r2SCAN predicts that Au1 Cd1 Sn3 [R3m] has a theoretical VBM–CBM gap of 0.0 eV.
r2SCAN gives K2LaS4Br [I-42d] an atomic volume of 30 Å³/atom.
r2SCAN gives Cr1 N2 Ti1 [I41/amd] a theoretical VBM–CBM gap of 0.0 eV.
r2SCAN+U predicts that Li5 Mn4 O10 [P1] (remark: the magnetic order is undecided) has a largest atomic magnetic moment of 3.25 μ_B, a magnetization of 0.91 T and an energy by which FM order is favored over the best competing order of 0.0 meV per magnetic atom.
HSEsol predicts that Cs2 F6 Pb1 [P-62m] has a formation energy from the elements of -2.4 eV atom⁻¹.
r2SCAN+U+rVV10 predicts that nickel(II) perrhenate [C2/m] has a formation energy from the elements of -1.7 eV atom⁻¹.
r2SCAN+rVV10 predicts that F4 Hg1 Tl2 [Cmmm] has a bulk modulus of 33 GPa.
r2SCAN predicts that Co1 H3 Hf1 [Cmcm] has a formation energy from the elements of -0.4 eV atom⁻¹.
r2SCAN gives ScCuGa [Imm2] a formation energy from the elements of -0.6 eV atom⁻¹.
r2SCAN+U fit to orders predicts that F6 Fe1 Na1 Pd1 [P312] (transition: Néel) has a θCW (fit to energies of magnetic configurations) of 11 K, a width of the magnon spectrum from mapping the energies of magnetic orders onto a spin model of 8 meV and a magnon speed from a fit to the energies of magnetic configurations of 0.3 km s⁻¹.
r2SCAN+rVV10 predicts that C3H4O2Se [P-1] has an atomic volume of 12 Å³/atom.
r2SCAN+U gives B1 F5 Mn1 [C2/c] an atomic volume of 14 Å³/atom.
PBEsol gives Co1 Ni5 Sn4 Ti4 [I-42m] an atomic volume of 15 Å³/atom.
r2SCAN+U predicts that Cu1 Fe1 O5 P1 [C2/c] has an energy gain of the most stable altermagnetic configuration over the lowest non-altermagnetic one of 18.7 meV per magnetic atom, an avg. altermagnetic splitting ΔE_avg of 0.071 eV and a maximum altermagnetic spin splitting of 0.31 eV.
r2SCAN predicts that dilithium oxide [P4/nmm] has an atomic volume of 8 Å³/atom. As measured, Li2O (Fm-3m) has a volume of 8.19 Å³/atom (diffraction).
r2SCAN predicts that Ge1 Ni1 Se1 [P213] has a theoretical VBM–CBM gap of 0.0 eV.